First-principles data

hexagonal Ir₃Hf₅B [P6₃/mcm] | r²SCAN+rVV10 | total magnetic moment per atom 0.00 Bohr magnetons per atom
tetragonal MoNaSi₂O₆ [I4₁/acd] | r²SCAN | ΔE_f -2.55 eV atom⁻¹
monoclinic PdSe₂Cl₆ [C2/c] | HSE06 | theoretical smallest direct gap 2.79 eV
1:2 ordered perovskite Nb₂NiBa₃O₉ | r²SCAN+U | total magnetic moment per atom 0.00 Bohr magnetons per atom; vs measured: saturation moment per atom = 0.1467 μB (polycrystal, in a saturating field, 1.4 K, high-field DC magnetization)
orthorhombic IrOsYB₂ [F222], treated as non-magnetic | r²SCAN | ΔE_f -0.72 eV atom⁻¹
hexagonal Bi₃La₅ [P6₃/mcm] | r²SCAN | total magnetic moment per atom 0.21 Bohr magnetons per atom
Fe2Si [P-3m1] | r²SCAN | site magnetic moment (max.) 2.83 μ_B | saturation magnetic polarisation J_s 0.00 T | magnitude of the spin polarisation P at the Fermi energy 0.0 % | magnetic energy difference ΔE = E_other − E_FM (lowest-energy other order) -27 meV per magnetic atom
hexagonal CdCsAs [P6₃/mmc], start: r²SCAN | G0W0@r²SCAN | lowest direct QP gap from one-shot GW starting from r2SCAN 0.45 eV | r2SCAN-based G0W0 direct–fundamental gap difference 0.00 eV
ZrI2Br [C2/m] | HSE06 | volume per atom 39.9 Å³/atom
cubic CoRbCl₃ [Pm-3m] | r²SCAN+U | crystal density 3.48 g/cm3 | ΔE vs. competing phases 22 meV atom⁻¹
tetragonal RuZr₂Mg [P4/mmm] | PBEsol | ΔE_f -0.22 eV atom⁻¹
tetragonal AgTlF₆ [P42₁2] | r²SCAN | crystal density 6.57 g/cm3 | ΔE vs. competing phases 29 meV atom⁻¹ | cohesive energy (E_coh) 2.83 eV atom⁻¹
BeCO3 [R3c] | a learned potential, which relaxed it where DFT didn't | volume V from ML-potential-only geometry optimization 9.98 Å³/atom | MLFF formation energy at the MLFF-optimized geometry -2.026 eV atom⁻¹ | E_hull (ML potential only, no DFT relaxation) 151 meV atom⁻¹
orthorhombic Fe₃O₄ [Pmma] | PBE+U | ΔE_f -1.61 eV atom⁻¹; vs measured: Fe3O4 (magnetite, α, Fd-3m): formation enthalpy = -1118.4 kJ/mol (298 K)
trigonal Sc₂Cs₃Br₉ [P-3m1] | r²SCAN | r2SCAN electronic dielectric constant 3.43
hexagonal Al₉Fe₂Ba [P6/mmm] | r²SCAN | shear modulus G 49 GPa | E 121 GPa
CaWO4 [I41/amd] | r²SCAN | shear modulus G 29 GPa | E 78 GPa; vs measured: CaWO4 (I41/a): shear modulus = 37 GPa, Young's modulus = 96 GPa
WMo3O8 [P1] | r²SCAN | bulk modulus K 244 GPa
Mn2AlNbO6 [R3] | r²SCAN+U | crystal density 4.97 g/cm3
MgMnCl4 [Fdd2], transition: Néel | r²SCAN+U fit to orders | Curie-Weiss temperature from energy mapping -65 K | magnon bandwidth W from a fit to the energies of magnetic configurations 5 meV | spin-wave speed c from a spin model fitted to the energies of magnetic orderings 2.3 km s⁻¹
tetragonal GaCuLi₂P₂ [I-42d] | HSE06 | theoretical band-gap energy 1.51 eV
tetragonal WAgF₈ [P4/nmm] | r²SCAN+U | crystal density 3.30 g/cm3 | ΔE vs. competing phases 59 meV atom⁻¹
monoclinic NbSe₂I₂ [C2/m] | r²SCAN+D4 | volume per atom 30.9 Å³/atom
SrAuAs [P63/mmc] | HSEsol | theoretical band-gap energy 0.00 eV
hexagonal AlPt₂Y [P6₃/mmc] | r²SCAN | crystal density 11.14 g/cm3 | cohesive energy (E_coh) 6.00 eV atom⁻¹ | DOS(E_F) 0.41 per eV per atom
triclinic PdCsF₅ [P1], treated as non-magnetic | r²SCAN+rVV10 | ΔE_f -2.06 eV atom⁻¹
hexagonal RuTiAs [P-62m] | r²SCAN+rVV10 | ΔE_f -0.79 eV atom⁻¹
cubic VCaCs₂F₆ [Fm-3m] | r²SCAN | crystal density 4.63 g/cm3 | ΔE vs. competing phases -9 meV atom⁻¹ | cohesive energy (E_coh) 4.75 eV atom⁻¹
cubic Pt₄ScCe [F-43m] | r²SCAN | crystal density 14.50 g/cm3 | ΔE vs. competing phases 116 meV atom⁻¹ | cohesive energy (E_coh) 6.18 eV atom⁻¹ | DOS(E_F) 0.57 per eV per atom
rhombohedral Ti₄MnN₅ [R-3m] | r²SCAN | ΔE_f -1.65 eV atom⁻¹
CuO [P6222] | r²SCAN+rVV10 | ΔE_f -0.72 eV atom⁻¹; vs measured: CuO (monoclinic, C2/c): formation enthalpy = -156 kJ/mol
triclinic CrMnOF₅ [P1] | r²SCAN+rVV10 | ΔE_f -2.73 eV atom⁻¹